Simulation summary

ThCuTlTe3 (Pnma, orthorhombic) / HSE06 hybrid DFT / cell volume per atom 30.3 Å³/atom
RuBa3NaS6 (R-3c, rhombohedral) / r2SCAN meta-GGA / cell volume per atom 25.9 Å³/atom
Zn2Ge3O8 (P4332) / r2SCAN meta-GGA / cell volume per atom 10.7 Å³/atom [lab value: volume 10.65 Å³/atom (diffraction)]
MgKAsO4 (P6_3, hexagonal) / r2SCAN meta-GGA / cell volume per atom 16.0 Å³/atom
Ir2Rh4Pt3Ni3O18 (Pbam, orthorhombic) / r2SCAN+U / cell volume per atom 10.9 Å³/atom
In2Au3Pr (P-3m1, trigonal) / DFT (PBEsol) / cell volume per atom 21.5 Å³/atom
W2ZrN4 (P-31m, trigonal) / r2SCAN meta-GGA / cell volume per atom 11.4 Å³/atom
LaHSe (P6_3/mmc, hexagonal) / r2SCANh / cell volume per atom 19.8 Å³/atom